Computed values

SOGGA predicts that Bi2S3 [R-3c, no. 167] (remark: without LO-TO splitting) has a highest optical phonon frequency at Γ of 286 cm^-1. DFT-HSE06 predicts that CsKS [P42/mmc, no. 131] (remark: without LO-TO splitting) has a highest optical phonon frequency at Γ of 178 cm^-1. DFT-PBEsol predicts that K2In2SiGe3O12 [P1, no. 1] (remark: without LO-TO splitting) has a highest optical phonon frequency at Γ of 956 cm^-1. DFT-PBEsol predicts that HfV2S4 [Imma, no. 74] (remark: without LO-TO splitting) has a highest optical phonon frequency at Γ of 394 cm^-1. DFT-r2SCAN gives Mg2AgZn2Hg [C2/m, no. 12] ((001) plane strained biaxially by +1.5%) (remark: without LO-TO splitting) a highest optical phonon frequency at Γ of 240 cm^-1. PET-OMAD-S (machine-learned potential) gives Hf4RhIn [P4/mmm, no. 123] ((001) biaxial strain, ε∥ = +2.4%, ε⊥ = 0) (remark: without LO-TO splitting) a highest optical phonon frequency at Γ of 152 cm^-1. PET-MAD-S 1.6 (machine-learned potential) gives Zr2MoAu [P4/mmm] (remark: without LO-TO splitting) a highest optical phonon frequency at Γ of 222 cm^-1. DFT-PBEsol gives YGaN2 [R3m, no. 160] (remark: without LO-TO splitting) a highest optical phonon frequency at Γ of 686 cm^-1. GFN1-xTB (tight binding) predicts that Nb [Fddd] (remark: doubtful: it relaxed to a cell whose proportions differ from the given one's by over 8%; without LO-TO splitting) has a highest optical phonon frequency at Γ of 133 cm^-1. DFT-r2SCAN gives HfFeIrZn [F-43m, no. 216] (remark: doubtful: the run may have ended in a false, metastable or unconverged electronic or spin state; without LO-TO splitting) a highest optical phonon frequency at Γ of 207 cm^-1. MACE-MPA-0 (machine-learned potential) gives HfSeH2 [R3m, no. 160] ((0001) biaxial strain, ε∥ = -2.25%, ε⊥ = 0) (remark: without LO-TO splitting) a highest optical phonon frequency at Γ of 1295 cm^-1. DFT (LDA) gives KSrP [F-43m, no. 216] (remark: without LO-TO splitting) a highest optical phonon frequency at Γ of 201 cm^-1. optPBE-vdW gives C2HgN2S2 [C2/m, no. 12] (remark: without LO-TO splitting) a highest optical phonon frequency at Γ of 2102 cm^-1. Experimentally, it has a highest zone-centre phonon of 2112 cm⁻¹ (Raman spectroscopy). DFT-r2SCAN predicts that NaGaO2 [R-3m, no. 166] ((0001) biaxial strain, ε∥ = +3%, ε⊥ = 0) (remark: without LO-TO splitting) has a highest optical phonon frequency at Γ of 544 cm^-1. PET-OMat-S (machine-learned potential) predicts that CdHgS2 [R3m, no. 160] (at 4.5 gigapascals) (remark: without LO-TO splitting) has a highest optical phonon frequency at Γ of 311 cm^-1. B1WC predicts that hexagonal CdTe (sheared by +4.5% between the [11-20] and [1-100] axes) (remark: without LO-TO splitting) has a highest optical phonon frequency at Γ of 150 cm^-1. Experiment gives unstrained CdTe (F-43m) a highest zone-centre phonon of 141 cm⁻¹ (Raman scattering).